DFT results

[r2SCAN+D4] Ga8Te3Se3S2 (space group P3m1): hole mass (harmonic mean over directions) = 0.288 m_e
[DFT (PBE)] γ-Ge3N4 (space group Fd-3m): calculated band gap = 2.2 eV
[DFT (PBE)] Hf2FeAgO6 (space group R3): density = 8.194 g/cm³, mean distance to the nearest neighbour = 2.061 Å, lattice constant a = 5.497 Å, lattice constant c = 14.33 Å, mean distance from the Ag site to its 3 nearest neighbours = 2.332 Å
[DFT (LDA)] Sr2HfNbO6 (space group P4/mmm), +1.5% uniaxial strain along [110]: lattice constant a = 5.729 Å, lattice constant c = 4.015 Å, density = 6.838 g/cm³, mean distance to the nearest neighbour = 2.169 Å, shortest distance from Sr to its first shell of neighbours = 2.839 Å, longest distance from Sr to its first shell of neighbours = 2.865 Å
[DFT (LDA)] Si3CSn2 (space group P3m1): bulk modulus = 86 GPa
[DFT (PBEsol)] wurtzite AlSb (space group P63mc): density = 4.235 g/cm³, mean distance to the nearest neighbour = 2.663 Å, lattice constant a = 4.341 Å, lattice constant c = 7.148 Å, mean distance from the Sb site to its 4 nearest neighbours = 2.666 Å [expt.: AlSb (F-43m): density = 4.26 g/cm³ (300 K)]
[PBEsol0] SnSSe (space group C2/m), under uniaxial strain of +2% in the [010] direction, other dimensions fixed: calculated band gap = 1.8 eV [expt.: SnSSe (alloy, P-3m1): band gap = 1.59 eV (nanostructure, diffuse reflectance)]
[DFT (PBE)] WC-type NbN (space group P-6m2), (0001) plane strained biaxially by +0.5%: density of states within about 0.2 eV of the Fermi level = 0.117 states/eV per atom, energy relative to the unstrained cell = 1.127 meV/atom, mean in-plane stress, positive in tension = 3.553 GPa